First-principles data

formula & symmetry & functional & result & lab value \\
\hline
InP & - & PBEsol & electron effective mass 0.04 m_e & electron mass = 0.08 m_e (cubic) \\
orthorhombic Cu$_{2}$SiO$_{3}$ & No. 36 & PBEsol & bulk modulus 66 GPa & - \\
MgZnO2 & P3m1 & PBE+rVV10L+U & calculated smallest direct gap 2.229 eV & MgZnO2 (alloy, P63mc): band gap = 4.5 eV (film) \\
CsLaS2 & R-3m & HSE03 & calculated band gap 3.09 eV & - \\